DFT results

Task: estimate the hybrid DFT (HSE06) result for Sc$_2$InAlN$_4$ in Pm, No. 6.
Answer: lowest zone-center optical phonon frequency (negative if imaginary) 121.4 cm-1

Q: What does mBEEF give for Au$_3$AgZn$_2$ in P4/mmm, No. 123?
A: The electronic DOS in a window of about ±0.4 eV centered on the Fermi energy is 0.246 states/eV per atom.

Task: estimate the r²SCAN+D3(BJ) result for ZnAlAsO in Pca2$_1$, No. 29.
Answer: lowest zone-center optical phonon frequency (negative if imaginary) 79.95 cm-1

Task: estimate the PET-OMat-S (machine-learned potential) result for Ca$_2$CdNi$_2$ in Immm, No. 71.
Answer: mean atomic volume 21 Å³/atom

Task: estimate the r²SCAN+D3(BJ)-ATM result for K$_5$LiO$_2$Po in P4/mmm, No. 123 (remark: without LO-TO splitting).
Answer: highest optical phonon frequency at Γ 812 cm-1

Q: What does MACE-MPA-0 (machine-learned potential) give for LaHf$_2$Zn$_3$In$_6$ in C2/m, No. 12?
A: The formation energy per atom is -0.2 eV atom⁻¹.

As measured, unstrained ZnS (F-43m) has a volume of 19.78 Å³/atom (diffraction).
Task: estimate the DFT (PBEsol) result for zincblende ZnS in F$\bar{4}$3m, No. 216 ([001] axis strained uniaxially by -3%).
Answer: mean atomic volume 19 Å³/atom

Q: What does hybrid DFT (HSE06) give for TiPtAl$_2$ in P4/mmm, No. 123 (constrained to the TiCuAl$_2$ lattice)?
A: The theoretical bandgap energy is 0.0 eV.

Task: estimate the MACE-MPA-0 (machine-learned potential) result for Ta$_3$NbMo$_2$ in P4/mmm, No. 123.
Answer: lowest zone-center optical phonon frequency (negative if imaginary) 65.10 cm-1

Task: estimate the DFT (r2SCAN) result for Nb$_3$VAu$_3$ in P$\bar{6}$m2, No. 187 (remark: not the ground state).
Answer: mean atomic volume 18 Å³/atom

Q: What does DFT (r2SCAN) give for Li$_2$InGaSe$_4$ in I$\bar{4}$, No. 82 ([001] axis strained uniaxially by +2%)?
A: The mean atomic volume is 25 Å³/atom.

Task: estimate the SCAN+rVV10 result for Mo$_2$RhCo in Pmmm, No. 47 ([001] axis strained uniaxially by +3.6%).
Answer: electronic DOS in a window of about ±0.2 eV centered on the Fermi energy 0.571 states/eV per atom and Fermi velocity averaged over the Fermi surface 4.825 10⁵ m/s

Task: estimate the SevenNet-0 (machine-learned potential) result for Zr$_6$Cr$_3$Ir$_2$Pd in Cmmm, No. 65.
Answer: formation energy per atom -0.4 eV atom⁻¹

Task: estimate the MACE-MPA-0 (machine-learned potential) result for CaMg$_2$Pd$_3$ in P4/mmm, No. 123.
Answer: formation energy per atom -0.7 eV atom⁻¹

Task: estimate the SevenNet-0 (machine-learned potential) result for Ti$_4$Ga$_3$ in P6/mmm, No. 191.
Answer: mean atomic volume 16 Å³/atom

Task: estimate the PET-MAD-S 1.6 (machine-learned potential) result for Ru$_3$CdAl$_4$ in Pmmm, No. 47 (remark: without LO-TO splitting).
Answer: highest optical phonon frequency at Γ 383 cm-1

Task: estimate the WC result for Rb$_3$KI$_4$ in Cmmm, No. 65 ((001) plane strained biaxially by -1%).
Answer: strain energy 0.590 meV per atom and mean in-plane stress σ$_∥$ (positive = tensile) -0.204 GPa

Q: What does DFT (r2SCAN) give for PbWF$_6$ in R$\bar{3}$, No. 148?
A: The lowest zone-center optical phonon frequency (negative if imaginary) is 70.30 cm-1.

Q: What does GLLB-SC give for BeCdSnSiP$_4$ in I$\bar{4}$, No. 82?
A: The theoretical lowest direct bandgap is 2.177 eV.

Q: What does hybrid DFT (HSE06) give for Rb$_4$RuO$_4$ in C2/m, No. 12 (under +2.25% shear between [100] and [010]) (remark: without LO-TO splitting)?
A: The highest optical phonon frequency at Γ is 717 cm-1.

Task: estimate the HISS result for Zr5C2N3 in P-6m2.
Answer: electronic DOS in a window of about ±0.2 eV centered on the Fermi energy 0.295 states/eV per atom

In experiments on CuSbS2 (chalcostibite, Pnma), the highest zone-centre phonon is 335 cm⁻¹ (film, Raman).
Task: estimate the DFT (r2SCAN) result for chalcostibite CuSbS$_2$ ((100) plane strained biaxially by +1.2%) (remark: without LO-TO splitting).
Answer: highest optical phonon frequency at Γ 336 cm-1

Q: What does DFT (PBEsol) give for CaPd$_2$Al in Pmmn, No. 59?
A: The theoretical bandgap energy is 0.0 eV.

Q: What does WC give for Y$_2$OH$_4$ in R$\bar{3}$m, No. 166?
A: The hole effective mass (harmonic mean over directions) is 0.096 m0.